r2SCAN gives V$_{5}$Rh$_{6}$Ni (space group Immm, #71) (-3% uniaxial deformation along [100], cell otherwise fixed) an avg. NN distance r$_{NN}$ of 2.557 Å, a shortest Ni nearest-neighbour distance of 2.549 Å and a largest Ni–ligand distance in the first coordination shell of 2.688 Å. LDA gives Sr$_{4}$AuHg$_{3}$ (space group Pmm2, #25) (remark: doubtful: it includes the strain energy of another functional's geometry) a ΔE$_{f}$ of -0.61 eV per atom. HSE06 predicts that Mo$_{2}$WPt$_{6}$Cu$_{3}$ (space group Cmmm, #65) ((001)-plane biaxial strain: +2%, cell clamped out of plane) has an average DOS within approximately ±0.4 eV of the Fermi level of 0.403 states/eV per atom. mBEEF gives D1a MoNi$_{4}$ (ε$_{biax}$ = -1% in the (110) plane) an average DOS within approximately ±0.2 eV of the Fermi level of 0.955 states/eV per atom. LDA gives TaMoSi2C4 (space group P3m1) (at 6 GPa) an average DOS within approximately ±0.2 eV of the Fermi level of 0.390 states/eV per atom. r2SCAN gives BiO$_{2}$ (space group C2/c, #15) (ε$_{biax}$ = -3% in the (100) plane) an atomic volume of 13.7 Å3/atom. When unstrained BiO2 (C2/c) is measured, the volume is 13.98 Å³/atom (diffraction). PBEsol gives UCoGa5 (space group P4/mmm) (+3% uniaxial strain along [001]) an average DOS within approximately ±0.2 eV of the Fermi level of 0.743 states/eV per atom, a strain-induced change in total energy of 8.229 meV atom⁻¹ and a σ$_{uniaxial}$ (tensile > 0) of 5.083 GPa. PBEsol gives Co$_{3}$GeSi (space group Cmcm, #63) (ε$_{biax}$ = -2.4% in the (001) plane) a largest Si–ligand distance in the first coordination shell of 2.388 Å and an out-of-plane strain normal to (001) of 2.103 %.